We ran r2SCAN on intermetallic CrAu4 (I4/m) and found that its largest atomic moment is 3.78 μB, its magnetisation is 0.00 T, its size of the spin polarisation at Fermi level is 0.00 % and its lead of parallel spins over the best other order is -98 meV per magnetic atom. In experiments on it, the ordered moment is 3.2 μB (Au4X structure, for Cr, literature magnetic measurement).
We ran r²SCAN+U on Li5Fe3As2O10 (P1) and found that its largest atomic moment is 3.44 μB, its magnetisation is 0.00 T and its lead of parallel spins over the best other order is -20 meV per magnetic atom.
When BaSrCu4V4O16 (I-42d) is calculated with r²SCAN+U, the largest atomic moment is 0.71 μB, the magnetisation is 0.00 T and the lead of parallel spins over the best other order is -14 meV per magnetic atom.
We ran r²SCAN+U on the copper iron oxide CuFeO3 (P2/m) and found that its largest atomic moment is 3.87 μB, its magnetisation is 0.00 T and its lead of parallel spins over the best other order is -181 meV per magnetic atom.
We ran r²SCAN+rVV10 on Zr6BI12 (R-3) (remark: the magnetic order is undecided) and found that its largest atomic moment is 0.05 μB, its magnetisation is 0.02 T and its size of the spin polarisation at Fermi level is 0.00 %.
We ran r²SCAN+U on MnB2O4 (P2_1/c) and found that its largest atomic moment is 4.22 μB, its magnetisation is 0.00 T and its lead of parallel spins over the best other order is -8 meV per magnetic atom.
When chromium (Im-3m) is calculated with r2SCAN, the largest atomic moment is 2.51 μB, the magnetisation is 0.00 T, the size of the spin polarisation at Fermi level is 0.00 % and the lead of parallel spins over the best other order is -260 meV per magnetic atom. Experiment gives Cr (Im-3m) an ordered moment of 0.6 μB (bcc, for Cr, maximum of spin density wave).
When Ti7Nb3Ga3Sb3 (P-62m) is calculated with r²SCAN+rVV10 (remark: the magnetic order is undecided), the largest atomic moment is 0.42 μB, the magnetisation is 0.00 T, the size of the spin polarisation at Fermi level is 0.00 % and the lead of parallel spins over the best other order is -3 meV per magnetic atom.
When the radium manganese sulfide RaMnS2 (Cmcm) is calculated with r²SCAN+rVV10, the largest atomic moment is 4.00 μB, the magnetisation is 0.00 T and the lead of parallel spins over the best other order is -159 meV per magnetic atom.
When Ba3Ag2 (R-3) is calculated with r²SCAN+rVV10 (remark: the magnetic order is undecided), the largest atomic moment is 0.04 μB, the magnetisation is 0.02 T and the size of the spin polarisation at Fermi level is 9 %.
We ran r2SCAN on SrLaMgRuO6 (Pc) and found that its largest atomic moment is 1.54 μB, its magnetisation is 0.00 T and its lead of parallel spins over the best other order is -30 meV per magnetic atom.
When Sc6FeAl2 (Fm-3m) is calculated with r2SCAN, the largest atomic moment is 0.27 μB, the magnetisation is 0.06 T and the size of the spin polarisation at Fermi level is 17 %.
When the barium vanadium oxide BaV4O9 (P2/c) is calculated with r²SCAN+U, the largest atomic moment is 0.78 μB, the magnetisation is 0.00 T and the lead of parallel spins over the best other order is -3 meV per magnetic atom.
When the cobalt indium fluoride CoInF6 (R-3) is calculated with r2SCAN, the largest atomic moment is 3.12 μB and the magnetisation is 0.00 T.
We ran r²SCAN+U on AgCu2(O2)(SO4)2 (P-1) (remark: the magnetic order is undecided) and found that its largest atomic moment is 0.76 μB and its magnetisation is 0.19 T.
We ran r²SCAN+U on the lutetium vanadium oxide Lu2V2O7 (P-1) and found that its largest atomic moment is 1.24 μB, its magnetisation is 0.15 T and its lead of parallel spins over the best other order is 1 meV per magnetic atom. In the lab, Lu2V2O7 (Fd-3m) shows an ordered moment of 0.97 μB (powder, for V, 5 K, SQUID saturation moment per V) and a net moment of 0.176 μB/atom (at 5 K, by magnetisation measurements, on a polycrystal).
When YFe5Ga7 (Imm2) is calculated with r2SCAN, the largest atomic moment is 2.73 μB, the magnetisation is 0.71 T, the size of the spin polarisation at Fermi level is 29 % and the lead of parallel spins over the best other order is 26 meV per magnetic atom.
We ran r2SCAN on the titanium gallium nitride Ti6Ga4N (C222_1) and found that its largest atomic moment is 0.76 μB, its magnetisation is 0.00 T, its size of the spin polarisation at Fermi level is 0.00 % and its lead of parallel spins over the best other order is -32 meV per magnetic atom.
When intermetallic Y2Ga3 (Cmcm) is calculated with r2SCAN (remark: the magnetic order is undecided), the largest atomic moment is 0.10 μB, the magnetisation is 0.03 T and the size of the spin polarisation at Fermi level is 11 %.
When LiV2N3 (Cmcm) is calculated with r2SCAN (remark: the magnetic order is undecided), the largest atomic moment is 0.41 μB, the magnetisation is 0.00 T, the size of the spin polarisation at Fermi level is 0.00 % and the lead of parallel spins over the best other order is -3 meV per magnetic atom.
When intermetallic Gd3Ni6Al2 (Im-3m) is calculated with r2SCAN, the largest atomic moment is 7.10 μB, the magnetisation is 1.48 T, the size of the spin polarisation at Fermi level is 32 % and the lead of parallel spins over the best other order is 9 meV per magnetic atom.
We ran r2SCAN on murdochite-type Ni6MnO8 (Fm-3m) (remark: the magnetic order is undecided) and found that its largest atomic moment is 2.55 μB, its magnetisation is 0.25 T and its lead of parallel spins over the best other order is -144 meV per magnetic atom.
We ran r2SCAN on the terbium cobalt germanide Tb3Co2Ge3 (Cmcm) (remark: 4f moments left out) and found that its largest atomic moment is 1.33 μB, its magnetisation is 0.00 T, its size of the spin polarisation at Fermi level is 0.00 % and its lead of parallel spins over the best other order is -7 meV per magnetic atom.
We ran r2SCAN on intermetallic MnCo5Ga2 (P4/mmm) and found that its largest atomic moment is 3.26 μB, its magnetisation is 1.29 T, its size of the spin polarisation at Fermi level is 4 % and its lead of parallel spins over the best other order is 103 meV per magnetic atom.
When the potassium lithium iridium oxide K3LiIrO4 (C2/c) is calculated with r2SCAN, the largest atomic moment is 1.18 μB, the magnetisation is 0.00 T and the lead of parallel spins over the best other order is -5 meV per magnetic atom.
When the iron aluminum silicide FeAlSi (I4mm) is calculated with r2SCAN (remark: the magnetic order is undecided), the largest atomic moment is 1.31 μB, the magnetisation is 0.00 T, the size of the spin polarisation at Fermi level is 0.00 % and the lead of parallel spins over the best other order is -4 meV per magnetic atom.
When Dy4ZnS2 (Cmcm) is calculated with r2SCAN (remark: 4f moments left out; the magnetic order is undecided), the largest atomic moment is 0.04 μB, the magnetisation is 0.03 T and the size of the spin polarisation at Fermi level is 3 %.
We ran r²SCAN+rVV10 on NaMn3I8 (R-3m) and found that its largest atomic moment is 4.44 μB, its magnetisation is 0.40 T, its size of the spin polarisation at Fermi level is 100 % and its lead of parallel spins over the best other order is 5 meV per magnetic atom.
We ran r2SCAN on intermetallic GdCdGa (P-62m) (remark: the magnetic order is undecided) and found that its largest atomic moment is 7.17 μB, its magnetisation is 0.00 T, its size of the spin polarisation at Fermi level is 0.00 % and its lead of parallel spins over the best other order is -24 meV per magnetic atom.
We ran r2SCAN on ScCrOTe2 (P-1) (remark: the magnetic order is undecided) and found that its largest atomic moment is 2.65 μB, its magnetisation is 0.32 T and its lead of parallel spins over the best other order is 3 meV per magnetic atom.
When beryllium ferrite (Pnma) is calculated with r²SCAN+U, the largest atomic moment is 3.98 μB, the magnetisation is 0.00 T and the lead of parallel spins over the best other order is -139 meV per magnetic atom.
When the cobalt manganese oxide Co2Mn3O8 (Pmn2_1) is calculated with r²SCAN+U, the largest atomic moment is 2.58 μB, the magnetisation is 0.27 T and the lead of parallel spins over the best other order is -43 meV per magnetic atom.